Simulation summary

K2LiVO4 (#4) was studied in hybrid DFT (HSE06), where its theoretical smallest direct band-gap energy Eg,dir equals 5.70 eV.
Within r²SCANh, Rb2ZnAlAs2I (#119) is found to have a theoretical smallest direct band-gap energy Eg,dir of 1.36 eV, a density of 4.38 g/cm^3 and a formation energy with respect to competing phases of 1 meV/atom.
Within DFT (r2SCAN), wurtzite BeTe (temperature: 300) is found to have a lattice contribution to the thermal conductivity at 300 K, maximized over direction (Boltzmann equation, r2SCAN functional) of 61.29 W/mK, an average LTC at 300 K excluding isotope scattering, from r2SCAN Boltzmann transport calculations of 118.67 W/mK, a four-phonon scattering fraction for heat-carrying modes at 300 K from the Boltzmann transport equation with r2SCAN of 10.4 %, a Λ50 at 300 K (phonon BTE, r2SCAN) of 138.2 nm, an a-axis lattice thermal conductivity at 300 K (r2SCAN, phonon BTE) of 61.29 W/mK and a κL along b at 300 K (r2SCAN, phonon BTE) of 61.29 W/mK.
Within DFT (r2SCAN), AlTa3O3N4 (#38) is found to have an atomic volume of 12.3 Å3/atom.
Pa4Ru7As6 (#229) was studied in DFT (r2SCAN), where its density equals 11.89 g/cm^3, its formation energy with respect to competing phases equals -82 meV/atom, its E_coh equals 5.91 eV per atom and its density of states at the Fermi level equals 0.66 per eV per atom.
FeTaO4 (#14) was studied in r²SCAN+U, where its enthalpy of formation equals -2.56 eV per atom.
Within r²SCANh, BiSbB6O12 (#3) is found to have an atomic volume of 11.1 Å3/atom.
Within DFT (r2SCAN), BaZnSiO4 (Pna21) is found to have an enthalpy of formation of -2.79 eV per atom.
Within DFT (r2SCAN), AlHfTaO6 (#14) is found to have an atomic volume of 10.7 Å3/atom.
marcasite-type OsSb2 was studied in hybrid DFT (HSE06), where its theoretical electronic band gap equals 0.82 eV. In the lab, it shows an optical gap of 0.21 eV (at 298 K, by diffuse reflectance).
Within r²SCAN+rVV10, PtSiS (#29) is found to have a theoretical electronic band gap of 1.49 eV.
Within DFT (r2SCAN), NbRuB (Pmma) is found to have a theoretical electronic band gap of 0.00 eV. In the lab, NbRuB (Pmma) shows a band gap of 0 eV (a metal, no gap).
TlNbI3Br3 (R3) was studied in r²SCAN+rVV10, where its magnetic moment equals 0.00 μB per atom.
Within hybrid DFT (HSE06), Re2CoGaGe4 (#118) is found to have a theoretical electronic band gap of 0.06 eV.
Within r²SCANh, NaNb3O5F6 (P6322) is found to have an electronic contribution to the dielectric constant of 3.15, a lowest zone-center optical phonon frequency of 31 cm^-1 and a highest zone-centre phonon wavenumber with the longitudinal-optical (LO) correction of 897 cm^-1.
Within r²SCAN+rVV10, Sb2S5 (#14) is found to have a K0 of 17 GPa.
CaNiO3 (#63) was studied in hybrid DFT (HSE06), where its theoretical smallest direct band-gap energy Eg,dir equals 1.89 eV.
GaSe (#58) was studied in hybrid DFT (HSE06), where its theoretical smallest direct band-gap energy Eg,dir equals 2.41 eV and its theoretical band-gap energy (incl. SOC) equals 2.29 eV. In experiments on GaSe (phase not stated), the smallest direct gap is 2.11 eV (77 K, at zone centre, electroreflectance). In experiments on GaSe (β), the band gap is 2.1 eV (single crystal).
HgIn2S3I2 (C2) was studied in r²SCAN+rVV10, where its K0 equals 24 GPa.
Within DFT (r2SCAN), Pd3Zn4 (#71) is found to have a K0 of 150 GPa.
Hg2Si3S8 (#81) was studied in r²SCAN+rVV10, where its atomic volume equals 22.8 Å3/atom.
Within Boltzmann equation in r²SCAN, Sc4Zr3O12 (#2) (temperature: 300) is found to have a direction-averaged lattice contribution to the thermal conductivity at 300 K from Boltzmann transport theory at the r2SCAN level of 4.04 W/mK, a κ_lat along the lowest-conductivity axis (T = 300 K, r²SCAN) of 3.70 W/mK, a κL anisotropy (max/min) at 300 K from the r²SCAN phonon BTE of 1.26, a mean ratio of phonon line width to phonon frequency at 300 K (DFT-BTE, r2SCAN) of 3.43 % and a coherence fraction κC/(κP + κC) at 300 K from r2SCAN BTE calculations of 19.56 %.
OsTeSe (#198) (NM calculation) was studied in hybrid DFT (HSE06), where its enthalpy of formation equals -0.28 eV per atom.
Hf4Ni4Ga2SbAs (#6) was studied in DFT (r2SCAN), where its atomic volume equals 15.8 Å3/atom.